Calculated properties

Ni3Sn4 in P-3m1
functional: PET-OMat-S (machine-learned potential)
formation energy from the elements: -0.12 eV atom⁻¹
experiment: Ni3Sn4 (C2/m): formation enthalpy -168 kJ/mol, or -0.2487 eV/atom (solution calorimetry in liquid tin)

CdPb$_{2}$SnTe$_{4}$ in R3m, #160, R3m order with 10% unlike pairs
functional: PET-OMAD-S (machine-learned potential)
formation energy from the elements: -0.32 eV atom⁻¹

InNa$_{4}$ScSe$_{8}$Y$_{2}$ in C2/m, #12
functional: DFT-LDA
remark: doubtful: it includes the strain energy of another functional's geometry
formation energy from the elements: -1.44 eV atom⁻¹

GeHf$_{2}$O$_{8}$Si in I-4m2, #119
functional: HSE
formation energy from the elements: -3.07 eV atom⁻¹

Cu$_{2}$GaNi$_{3}$ in Cmmm, #65
functional: DFT-LDA
remark: doubtful: it includes the strain energy of another functional's geometry
formation energy from the elements: -0.15 eV atom⁻¹

AlCuO$_{8}$W$_{2}$ in P-3m1, #164
functional: rSCAN
remark: doubtful: it includes the strain energy of another functional's geometry
formation energy from the elements: -2.20 eV atom⁻¹

CuMgSSe in R3m, #160
functional: GGA-PBEsol
formation energy from the elements: -0.64 eV atom⁻¹

BaVCoP2 in I-4m2
functional: MACE-MPA-0 (machine-learned potential)
formation energy from the elements: -0.84 eV atom⁻¹

Ga2AlAsN2 in C2221
functional: r²SCAN
formation energy from the elements: -0.51 eV atom⁻¹

GaRu$_{3}$ in Fm-3m, #225
functional: LAK
remark: doubtful: it includes the strain energy of another functional's geometry
formation energy from the elements: -0.06 eV atom⁻¹

AuSb$_{3}$Sn$_{2}$ in Cc, #9
functional: PET-OMat-S (machine-learned potential)
formation energy from the elements: -0.01 eV atom⁻¹

Co$_{4}$Rh in I4/m, #87
functional: SevenNet-l3i5 (machine-learned potential)
formation energy from the elements: 0.03 eV atom⁻¹

K2TeI2Br2 in P42/mnm
functional: r²SCAN
formation energy from the elements: -1.26 eV atom⁻¹

Ca2Pt2Zn in Immm
functional: vdW-DF3-opt2
formation energy from the elements: -0.90 eV atom⁻¹

PtPdPb4 in P4/mmm
functional: r²SCAN
formation energy from the elements: -0.22 eV atom⁻¹

BiScZr in P4/nmm, #129
functional: GGA-PBEsol
formation energy from the elements: -0.56 eV atom⁻¹

ScAlSi2 in P-3m1
functional: AM05
remark: doubtful: it includes the strain energy of another functional's geometry
formation energy from the elements: -0.37 eV atom⁻¹

CdGeO$_{4}$Zn in P2/m, #10
functional: r²SCAN
formation energy from the elements: -1.61 eV atom⁻¹

Al$_{10}$NbW in P312, #149
functional: GGA-PBEsol
formation energy from the elements: -0.19 eV atom⁻¹

Br$_{6}$In$_{2}$W in Fm-3m, #225
functional: HSE
formation energy from the elements: -0.55 eV atom⁻¹

InGeTe2 in Fd-3m
functional: BEEF-vdW
remark: doubtful: it includes the strain energy of another functional's geometry
formation energy from the elements: -0.14 eV atom⁻¹

Fe$_{2}$MnPt$_{9}$ in P4/mmm, #123
functional: AM05
remark: not the ground state; doubtful: it includes the strain energy of another functional's geometry
formation energy from the elements: -0.21 eV atom⁻¹

IrPdSi$_{2}$ in P4mm, #99
functional: HSE
formation energy from the elements: -0.64 eV atom⁻¹

Ag$_{3}$Al$_{6}$CoNi$_{2}$ in Pm, #6
functional: SevenNet-0 (machine-learned potential)
remark: doubtful: it relaxed to a cell whose proportions differ from the given one's by over 8%
formation energy from the elements: -0.38 eV atom⁻¹